Simulation summary

formula & space group & case & method & remark & result & measured \\
\hline
ReTa & #65 & silver dopant on a rhenium site, 1 in every 16 substituted & r²SCAN & doubtful: it includes the strain energy of another functional's geometry & substitution energy E_sub 2.10 eV & - \\
ScInN2 & P4/mmm & (110) surface, 11.4 Å film & PBE+D2 & - & EA 3.66 eV & - \\
BiKMg(100) surface & #129 & 4.9 Å thin film & HSE06@PBE & - & calculated bandgap energy 1.20 eV & bulk BiKMg (P4/nmm): band gap 0.02 eV (single crystal, 5.2 K, scanning tunnelling spectroscopy) \\
S3SeW2 & #6 & - & r2SCAN+D3(BJ) & - & lattice parameter a 6.569 Å; b-axis length 3.203 Å; lattice parameter c 11.08 Å; D_calc 8.057 g/cm^3; average nearest-neighbor distance 2.423 Å; conventional-cell β 106.3 ° & - \\